Computed values

1. MgGeO2 in C2/m, monoclinic, at 20 GPa: rev-vdW-DF2 hole mass (harmonic mean over directions) 0.597 m_e
2. Cd5STe4 in R3m, +1.6% uniaxial strain along [11-20], other dimensions held: PET-OMat-S (machine-learned potential) energy relative to the unstrained cell 1.559 meV/atom, uniaxial stress, positive in tension 0.897 GPa
3. TiVC2 in P4/mmm: GFN1-xTB (tight binding) energy relative to the R-3m order -25.27 meV/atom
4. NiSi3P4 in I-42m, tetragonal: MACE-MPA-0 (machine-learned potential) volume 17.4 Å³/atom; vs measured: volume 17.22 Å³/atom (diffraction)
5. SnO, two-dimensional (2D) nanosheet, -1% biaxial strain in its plane: GGA-PBE ionization energy 5.21 eV
6. MnFePtNi in Pmmm, orthorhombic, +0.8% uniaxial strain along [100]: WC density of states within about 0.2 eV of the Fermi level 1.152 states/eV per atom, spin polarisation near the Fermi level -30.15 %, largest spin moment on one atom 3.254 μB
7. NiO2, two-dimensional (2D) nanosheet, -1.5% biaxial strain in its plane: GGA-PBEsol energy relative to the unstrained cell 6.240 meV/atom, mean in-plane stress, positive in tension -2.956 N/m
8. C, two-dimensional (2D) nanosheet: PET-MAD-S 1.6 (machine-learned potential) (remark: without LO-TO splitting) highest zone-center phonon frequency 1380 cm-1